monoclinic ordered NiGe₀.₅Si₀.₅ in P2₁/m by PBE → volume 13.0 Å³ per atom
rhombohedral PbSnSeTe in R3m by PBEsol → volume 29.7 Å³ per atom
tetragonal Na₂SbPN₄ in I4̄ by PET-MAD-S 1.6 (machine-learned potential) → volume 13.0 Å³ per atom
monoclinic PtPd₃Ge₂Si₂ in Pm by PBEsol → volume 15.3 Å³ per atom
MgZnGeSiN4 in P1 by LDA (remark: doubtful: the cell isn't fully relaxed) → volume 10.7 Å³ per atom
tetragonal ordered Ba₀.₅Sr₀.₅NbO₃ in P4/mmm by LDA → volume 13.0 Å³ per atom
tetragonal gallium(III) antimonide (GaSb) in I4̄m2 by PBE → volume 30.0 Å³ per atom
Si2CGe in P3m1 by LDA → volume 14.9 Å³ per atom
rhombohedral BiRuO₃ in R3c by MACE-MPA-0 (machine-learned potential) → volume 12.8 Å³ per atom
R-phase BFO by PET-OMat-S (machine-learned potential) (remark: not the ground state) → volume 12.9 Å³ per atom; vs measured: volume = 12.47 Å³/atom (295 K, diffraction)
rhombohedral ZnSnAsSb in R3m by PBEsol → volume 27.7 Å³ per atom
alpha-cesium fluorosulfinate by PBEsol → volume 22.0 Å³ per atom
monoclinic ordered GaP₀.₈As₀.₂ in Cm by PET-MAD-S 1.6 (machine-learned potential) → volume 20.7 Å³ per atom
NaAgGeS3 in P21 by MACE-MPA-0 (machine-learned potential) → volume 24.6 Å³ per atom
InGaSbAs in R3m by PBE → volume 30.1 Å³ per atom
tetragonal Pb₂SnS₂Te in I4mm by PET-OMat-S (machine-learned potential) → volume 30.7 Å³ per atom